Hf2CN in P4/nmm | DFT-LDA | volume: 11.6 Å³/atom
C4H10Br2CuN10 in P-1, at 8 GPa | r2SCAN+D3(BJ) | volume: 8.6 Å³/atom; vs experimental value: C4H10Br2CuN10 (P-1) at ambient pressure: volume = 11.06 Å³/atom (295 K, diffraction)
HgPb2Sn3Te5Se in Cm | DFT (PBEsol) | volume: 30.5 Å³/atom
In6PAs2Sb3 in Cm | vdW-DF-cx | volume: 31.7 Å³/atom
Si in Ia-3, +1.5% uniaxial strain along [110] | DFT (PBEsol) | volume: 18.2 Å³/atom; vs experimental value: unstrained Si (Ia-3): volume = 18.26 Å³/atom (diffraction)
Sr2OsZnO6 in C2/m | CHGNet 0.3.0 (machine-learned potential) | volume: 12.8 Å³/atom
Y2S2Se in C2/m | DFT (r2SCAN) | volume: 27.1 Å³/atom
Rh2Pt4In7Sn in Pm | PET-MAD-S 1.6 (machine-learned potential) | volume: 20.9 Å³/atom
RhZn2Ga in P21/m | DFT (r2SCAN) | volume: 14.0 Å³/atom
IrBiS in P2_13, -3.6% [001] uniaxial strain | r2SCAN+D3(BJ)+SOC | volume: 19.0 Å³/atom
PbIn2SnO6 in R-3, at 3 gigapascals | PET-MAD-S 1.6 (machine-learned potential) | volume: 15.4 Å³/atom
Al7P6Sb in Cm, at 2 gigapascals | MACE-MPA-0 (machine-learned potential) | volume: 21.3 Å³/atom